According to PBEsol, a P-on-Se substitution ($\mathrm{P_{Se}}$) in monoclinic Ge1 Se1 Sn1 Te1 (space group Cm, #8) (substituted fraction x = 1/9) has an a-axis lattice constant of 7.242 Å, a b lattice parameter of 4.151 Å, a unit-cell parameter c of 7.388 Å, a ⟨d⟩ from the doped site to its 6 NNs of 2.756 Å and a volumetric strain based on volume per atom of -1.701 %.
At the HSE06 level, orthorhombic Ir2 Rh1 W1 (space group Amm2, #38) shows a N(E) within ~0.4 eV of E$_F$ of 0.484 states/eV per atom.
According to HSE06, a (110)-oriented slab of Ge1 S4 Sc5 (approximately 12 Å thick, {210} in cubic notation) has a N(E) within ~0.2 eV of E$_F$ of 0.384 states/eV per atom.
According to r²SCAN, the (001) surface of VMoRu (space group P4/nmm) (9.2 Å film) has a γ$_{surf}$ of 2.11 J/m^2.
At the r2SCAN+SOC level, a neutral Se-on-Pb antisite ($\mathrm{Se_{Pb}}$) in monoclinic Cs2 Pb2 Se4 Sr1 (space group C2/m, #12) (27-atom supercell, elemental reference states) (remark: doubtful: it includes the strain energy of another functional's geometry) shows a formation energy E$_f$ of 1.40 eV.
At the r²SCAN level, a (100)-oriented orthorhombic Cd2 S1 Se1 surface (space group Pmmn, #59) (thickness t = 7.8 Å) shows a γ$_{surf}$ of 0.61 J/m^2.
At the r²SCAN level, tetragonal Co1 W2 (space group I4/mcm, #140) shows an a-axis lattice constant of 5.943 Å, a unit-cell parameter c of 4.746 Å, a mass per unit volume of 16.90 g/cm^3, an average nearest-neighbour interatomic distance of 2.477 Å and a min. internuclear distance of 2.373 Å.
At the optPBE-vdW level, orthorhombic Al2 Cr1 Fe1 Mg2 O8 (space group Imm2, #44) (remark: not the ground state) shows a magnetic moment per atom of 0.54 μB/atom.
According to r²SCAN, a (100)-oriented tetragonal Pt1 Si2 Ti2 surface (space group P4/mbm, #127) (thickness t = 9.3 Å) has a N(E) within ~0.2 eV of E$_F$ of 0.741 states/eV per atom.
According to r2SCAN+rVV10, Y substituting for Nb in ferroelectric LiNbO3 (space group R3c) (1 in 8) (remark: doubtful: it includes the strain energy of another functional's geometry) has a substitution energy E$_{sub}$ of 3.80 eV.
At the r2SCAN+rVV10 level, the neutral Y vacancy ($\mathrm{V_{Y}}$) in tetragonal C1 Fe1 Y1 (space group P4$_2$/mmc, #131) (24-atom supercell, elemental reference states) shows a formation energy E$_f$ of 5.89 eV.
At the OFR2 level, LiMgPdSn-type CrFeCoGe (remark: doubtful: it includes the strain energy of another functional's geometry) shows a formation energy per atom of -0.07 eV/atom.
According to PBEsol, a Sc-on-Ta substitution ($\mathrm{Sc_{Ta}}$) (4-fold site) in triclinic Si1 Ta3 (space group P1, #1) (substituted fraction x = 1/24) (remark: doubtful: it relaxed to a cell whose proportions differ from the given one's by over 8%) has a N(E) within ~0.4 eV of E$_F$ of 0.667 states/eV per atom.
According to r²SCAN, a Be-on-Mg substitution ($\mathrm{Be_{Mg}}$) in post-perovskite magnesium metagermanate (substituted fraction x = 1/6) has a theoretical largest spacing between adjacent energy levels near the Fermi level of 3.613 eV and a theoretical energy gap between occupied and unoccupied states of 3.613 eV. Experimentally, undoped MgGeO3 (Pbca) has an optical gap of 5.68 eV (polycrystal, 295 K, diffuse reflectance).
According to SevenNet-0 (machine-learned potential), the neutral Ti vacancy ($\mathrm{V_{Ti}}$) (14-fold site) in orthorhombic In1 O1 Ti3 (space group Cmcm, #63) (30-atom supercell, elemental reference states) has a formation energy E$_f$ of 1.08 eV.
According to r²SCAN, Sn substituting for Ga in BaMgGa (space group P4/nmm) (1 in 8) has a N(E) within ~0.4 eV of E$_F$ of 0.635 states/eV per atom.
At the HSE06 level, a (11-20)-oriented rhombohedral La1 Sc1 Se2 surface (space group R-3m, #166) (thickness t = 11.9 Å) shows a WF of 2.53 eV.
According to r2SCAN+rVV10, rhombohedral Co3 Sn4 (space group R-3m, #166) has a N(E) within ~0.2 eV of E$_F$ of 0.749 states/eV per atom.
At the PBEsol level, orthorhombic Fe2 Ni7 Pd3 (space group Cmmm, #65) shows a mass per unit volume of 9.935 g/cm^3, an average nearest-neighbour interatomic distance of 2.493 Å, an a-axis lattice constant of 5.148 Å, a b lattice parameter of 15.47 Å, a unit-cell parameter c of 3.534 Å and an average bond length from Fe to its 12 closest atoms of 2.568 Å.
According to r²SCAN, the neutral Ti vacancy ($\mathrm{V_{Ti}}$) (site 2 of 2) in rhombohedral C5 Ti3 Zr2 (space group R-3m, #166) (cell size N$_{atoms}$ = 40) has a N(E) within ~0.4 eV of E$_F$ of 0.246 states/eV per atom.
At the HSE06 level, a Nb-on-Th substitution ($\mathrm{Nb_{Th}}$) in monoclinic Ba1 K2 S4 Th1 (space group P2/m, #10) (substituted fraction x = 1/4) (remark: doubtful: it includes the strain energy of another functional's geometry) shows a substitution energy E$_{sub}$ of 4.42 eV.
According to PET-OMat-S (machine-learned potential), a (100)-oriented orthorhombic Mg1 S2 Se1 Zn2 surface (space group Imm2, #44) (thickness t = 11.7 Å) has a γ$_{surf}$ of 0.38 J/m^2.
At the PBEsol level, a Ni-on-Ga substitution ($\mathrm{Ni_{Ga}}$) in hexagonal C1 Ga1 V2 (space group P6$_3$/mmc, #194) (substituted fraction x = 1/8) shows a N(E) within ~0.4 eV of E$_F$ of 0.574 states/eV per atom.
At the PET-OMAD-S (machine-learned potential) level, a (11-20)-oriented rhombohedral Bi1 P1 Sc2 surface (space group R3m, #160) (thickness t = 5.6 Å) shows a γ$_{surf}$ of 1.23 J/m^2.
According to r²SCAN, rhombohedral Sn4 Ti6 Zr1 (space group R-3m, #166) has a N(E) within ~0.4 eV of E$_F$ of 0.975 states/eV per atom.
According to r²SCAN, a (101)-oriented tetragonal silver aluminum diselenide surface (space group P4$_2$/m, #84) (thickness t = 12.9 Å) has a γ$_{surf}$ of 0.37 J/m^2.
At the r²SCAN level, monoclinic Ir1 Mg1 P1 (space group P2$_1$/c, #14) shows a N(E) within ~0.4 eV of E$_F$ of 0.195 states/eV per atom.
According to PET-OMat-S (machine-learned potential), monoclinic Co2 Ni4 Pd3 (space group C2/m, #12) has a formation energy per atom of 0.03 eV/atom.
At the PBEsol level, a (110) film of LaYRhCu (about 10 Å thick, with Sc for the outermost La) (remark: doubtful) shows a N(E) within ~0.2 eV of E$_F$ of 0.974 states/eV per atom.
At the HSE06 level, a neutral Rh-on-Cu antisite ($\mathrm{Rh_{Cu}}$) in cubic Cu1 In1 Pd1 Rh1 (space group F-43m, #216) (cell size N$_{atoms}$ = 32) shows a N(E) within ~0.4 eV of E$_F$ of 0.278 states/eV per atom.
According to MS-B86bl, the (11-20) surface of mitrofanovite Pt3Te4 (space group R-3m) (8.0 Å film) (remark: doubtful: it includes the strain energy of another functional's geometry) has a γ$_{surf}$ of 0.79 J/m^2.
According to r2SCAN+rVV10, a neutral Ni-on-Si antisite ($\mathrm{Ni_{Si}}$) (9-fold site) in hexagonal Hf1 Ni6 Si4 (space group P-6m2, #187) (cell size N$_{atoms}$ = 33) (remark: doubtful: the average over energy may be far from the value at the Fermi level itself, and can even change the other way) has a N(E) within ~0.4 eV of E$_F$ of 0.531 states/eV per atom.